Formula	Space group	experiment	Functional	Result
WRu3	Pm-3m	-	r2SCAN+SOC	near-Fermi-level density of states (DOS, window half-width ≈ 0.2 eV) 0.844 states/eV per atom
hexagonal Au1 Bi1 Sr1	P63/mmc, no. 194	volume 28.80 Å³/atom (diffraction)	DFT-LDA	average volume per atom 27.9 A^3/atom